DFT results

As measured, PdAs2 (Pa-3) has a volume of 17.87 Å³/atom (diffraction).
Q: What does r2SCAN give for pyrite-type palladium diarsenide?
A: The atomic volume is 18.3 Å³/atom.

When ZrPtGe (Pnma) is measured, the volume is 16.91 Å³/atom (295 K, diffraction).
Task: estimate the r2SCAN result for ZrPtGe (space group F-43m).
Answer: atomic volume 19.6 Å³/atom

Q: What does r2SCAN+rVV10 give for Ta2MoSeS5 (space group Cm, #8)?
A: The atomic volume is 19.4 Å³/atom.

Task: estimate the r2SCAN result for SrCuP (space group P63/mmc, #194).
Answer: atomic volume 20.7 Å³/atom

In experiments on NdNi2As2 (P4/nmm), the volume is 16.15 Å³/atom (diffraction).
Task: estimate the r2SCAN result for CaBe2Ge2-type NdNi2As2.
Answer: atomic volume 16.5 Å³/atom

Task: estimate the r2SCAN+U result for Sr2Mn2SnO8 (space group C2/m, #12).
Answer: atomic volume 13.4 Å³/atom

Q: What does r2SCAN give for ScIn(BO3)2 (space group R-3, #148)?
A: The atomic volume is 10.2 Å³/atom.

Experiment gives Mg(OH)F (Pnma) a volume of 9.10 Å³/atom (diffraction).
Task: estimate the r2SCAN result for Mg(OH)F (magnesium hydroxide fluoride) (space group Pnma, #62).
Answer: atomic volume 9.0 Å³/atom

Task: estimate the r2SCAN+rVV10 result for MgZn4Te5 (space group P3m1, #156).
Answer: atomic volume 29.1 Å³/atom

Q: What does r2SCAN give for Bi2Ge3S6 (space group C2/m)?
A: The atomic volume is 24.2 Å³/atom.

Q: What does r2SCAN+rVV10 give for Nb3TeI7 (space group P3m1)?
A: The atomic volume is 32.2 Å³/atom.

Experiment gives Na2Se (Fm-3m) a volume of 26.31 Å³/atom (diffraction).
Q: What does r2SCAN+rVV10 give for antifluorite disodium selenide?
A: The atomic volume is 25.6 Å³/atom.

Task: estimate the r2SCAN result for K2NiF4-type Sr2HfO4.
Answer: atomic volume 15.2 Å³/atom

Experiment gives NaVS2 (R3m) a volume of 16.98 Å³/atom (diffraction).
Q: What does r2SCAN give for O3-NaVS2 (space group R-3m, #166)?
A: The atomic volume is 18.1 Å³/atom.

Task: estimate the r2SCAN+rVV10 result for Y8CN3 (space group R-3m).
Answer: atomic volume 21.4 Å³/atom

Q: What does r2SCAN give for Ag2Pt3O8 (space group C2/m, #12)?
A: The atomic volume is 13.0 Å³/atom.

Q: What does r2SCAN+rVV10 give for ZnMnGa4Se8 (space group P-4, #81)?
A: The atomic volume is 24.1 Å³/atom.

Q: What does r2SCAN give for Sr2ZrTiO6 (space group I4/m, #87)?
A: The atomic volume is 12.9 Å³/atom.

Q: What does r2SCAN+rVV10 give for SrY2Se4 (space group Pnma)?
A: The atomic volume is 27.5 Å³/atom.

Q: What does r2SCAN give for Ca2Cu3O5 (space group Immm, #71)?
A: The atomic volume is 11.2 Å³/atom.

Task: estimate the r2SCAN+rVV10 result for K4BaBr6 (space group Cmcm, #63).
Answer: atomic volume 35.5 Å³/atom

Q: What does r2SCAN give for Zn2GeSe4 (space group I-42m, #121)?
A: The atomic volume is 24.5 Å³/atom.

Q: What does r2SCAN+rVV10 give for C8H8CaO8 (space group P-1, #2)?
A: The atomic volume is 9.3 Å³/atom.

Task: estimate the r2SCAN result for Bi2TeO6 (space group P21/c).
Answer: atomic volume 16.2 Å³/atom